Computed values

1. PmDyO2Se (P21/m): r²SCAN mean atomic volume 19.4 Å³ per atom
2. KNa2PbF8 (P2/m): r²SCAN mean atomic volume 16.1 Å³ per atom
3. shandite Rh3Sn2S2 (R-3m): r²SCAN mean atomic volume 17.8 Å³ per atom
4. potassium tetrahydroaluminate (KAlH4) (Pnma): r²SCAN mean atomic volume 15.2 Å³ per atom; vs lab value: volume = 16.02 Å³/atom (diffraction)
5. NaPtIO6 (P-31c): r²SCAN mean atomic volume 13.1 Å³ per atom
6. Y2CrRuO7 (Imma): r²SCAN+U mean atomic volume 11.7 Å³ per atom
7. Na5ClF4 (C2/m): r²SCAN mean atomic volume 14.4 Å³ per atom
8. BaCuTe2S4 (I-42m): r²SCAN mean atomic volume 24.6 Å³ per atom